Crystal, Space group, System, Method, Remark, Result, experiment
β-tridymite SiO2, P63/mmc, -, PET-OMAD-S (machine-learned potential), -, volume 17.1 Å³ per atom, volume 15.23 Å³/atom (diffraction)
AlC2Ta3, "P63/mmc, hexagonal", [0001] axis strained uniaxially by +3%, LAK, -, density of states within about 0.4 eV of the Fermi level 0.140 states/eV per atom, -
MgGeV2O8, Amm2, -, GGA-PBEsol, -, calculated smallest direct gap 0.736 eV, -
InO3Sc, "R32, rhombohedral", +3% biaxial strain parallel to (0001), GGA-PBE, -, mean electron mass 0.31 electron masses, -
orthorhombic CaHfO3, -, +1.5% biaxial strain parallel to (100), GGA-PBE, -, hole mass (harmonic mean over directions) 0.881 m_e, -
CoRh, "R-3m, rhombohedral", -, GGA-PBE, -, net moment 1.19 μB per atom, -
SeBr, Aea2, at 2 GPa, GW (G0W0@PBE), -, calculated band gap 1.32 eV, -
Hf2KLaO6, "Pmm2, orthorhombic", -, GGA-PBE, doubtful: it includes the strain energy of another functional's geometry, energy of formation -3.19 eV per atom, -
cubic BaTiO3, Pm-3m, -1.5% biaxial strain in the (001) plane, GGA-PBE, -, volume 12.9 Å³ per atom, unstrained BaTiO3 (Pm-3m): volume 13.61 Å³/atom (diffraction)
Nb4C3Si, P63/mmc, -, r2SCAN+rVV10, doubtful, density of states within about 0.4 eV of the Fermi level 0.380 states/eV per atom, -
Ni3AgAl4, Cmmm, -, WC, -, density of states within about 0.2 eV of the Fermi level 0.326 states/eV per atom, -
MoSe6Te2W3, "P3m1, trigonal", -, PBE+D3(BJ), -, lattice constant a 3.333 Å; lattice constant c 26.05 Å; density 9.120 g/cm³; mean distance to the nearest neighbour 2.569 Å; shortest distance from W to its first shell of neighbours 2.538 Å; longest distance from W to its first shell of neighbours 2.710 Å, -
HfTe2, -, "free-standing 2D crystal, +2% in-plane biaxial strain", GGA-PBEsol, -, calculated band gap 0.00 eV, -
AsGa, "P63/mmc, hexagonal", -, GFN1-xTB (tight binding), -, bulk modulus 65 GPa, "AsGa (F-43m): bulk modulus 74.66 GPa (298 K, isothermal)"
AlGaSb2, "P3m1, trigonal", -, DFT-LDA, without LO-TO splitting, top optical phonon 324 cm⁻¹, -
MoNi, "P4/mmm, tetragonal", -, SevenNet-l3i5 (machine-learned potential), without LO-TO splitting, top optical phonon 256 cm⁻¹, -
Ba2F6Mg, "P-3m1, trigonal", -, GGA-PBE, -, lattice constant a 4.282 Å; lattice constant c 9.773 Å; density 4.419 g/cm³; mean distance to the nearest neighbour 2.369 Å, -
Cd2SSe, "R3m, rhombohedral", +0.5% biaxial strain parallel to (0001), WC, -, mean electron mass 0.07 electron masses, -
AlN4Ti3, "Pm-3m, cubic", at the lattice parameters of Sc3AlN4, GGA-PBEsol, -, mean distance to the nearest neighbour 2.197 Å; mean distance from the Ti site to its 6 nearest neighbours 2.197 Å, -
rocksalt CrN, "Fm-3m, cubic", -, CHGNet 0.3.0 (machine-learned potential), not the ground state, shear modulus (Hill average) 44.75 GPa; Young's modulus (Hill average) 123.0 GPa; elastic constant C11 264.9 GPa; elastic constant C12 111.4 GPa; elastic constant C44 30.70 GPa; Poisson's ratio (Hill average) 0.374, "Young's modulus 400 GPa (B1-NaCl); CrN (Fm-3m): C11 540 GPa (film, X-ray diffraction strain analysis of a polycrystalline coating), Poisson's ratio 0.22 (film)"
O4SiTi, "P21/c, monoclinic", -, MACE-MPA-0 (machine-learned potential), -, volume 9.2 Å³ per atom, -
MoSeTe, P-6m2, -0.75% biaxial strain in the (0001) plane, DFT-LDA, -, calculated smallest direct gap 0.674 eV, -
CoFe, "Cmmm, orthorhombic", under 6 GPa pressure, r²SCAN, -, net moment 2.28 μB per atom, CoFe (Pm-3m) at ambient pressure: saturation moment per atom 2.4 μB (nearly complete atomic order)
As2B4NP, "R3m, rhombohedral", -, MACE-MPA-0 (machine-learned potential), -, volume 11.5 Å³ per atom, -
MoSSe3Sn, "P3m1, trigonal", -, PBE+D3(BJ), -, density 6.238 g/cm³; mean distance to the nearest neighbour 2.602 Å; lattice constant a 3.450 Å; mean distance from the Sn site to its 6 nearest neighbours 2.702 Å, -
N5NbTi2Zr2, "Immm, orthorhombic", -1.5% biaxial strain parallel to (100), vdW-DF-cx, -, "density of states within about 0.2 eV of the Fermi level 0.408 states/eV per atom; energy relative to the unstrained cell 8.124 meV/atom; mean in-plane stress, positive in tension -8.198 GPa", -
GeHfO4, "P21, monoclinic", -, GGA-PBE, -, mean distance from the Hf site to its 4 nearest neighbours 1.951 Å, -
Nb2O8TaV, "P2/m, monoclinic", -, GGA-PBE, doubtful, density of states within about 0.4 eV of the Fermi level 0.575 states/eV per atom; spin polarisation near the Fermi level 33.97 %, -
CoHgO4V, "Cmcm, orthorhombic", -, PBE+U, -, net moment 0.57 μB per atom, -
hexagonal CrSi2, -, "-2.25% (0001) biaxial strain, out-of-plane dimension fixed", r²SCAN, without LO-TO splitting, top optical phonon 522 cm⁻¹, "unstrained CrSi2 (P6422): highest zone-centre phonon 456 cm⁻¹ (single crystal, 295 K, circularly polarised Raman)"
HfVN2, R-3m, on the lattice of TiVN2, GGA-PBEsol, -, calculated band gap 0.00 eV, -
MoS4Ti, "P-6m2, hexagonal", -, revTPSS, doubtful: it includes the strain energy of another functional's geometry, energy of formation -1.02 eV per atom, -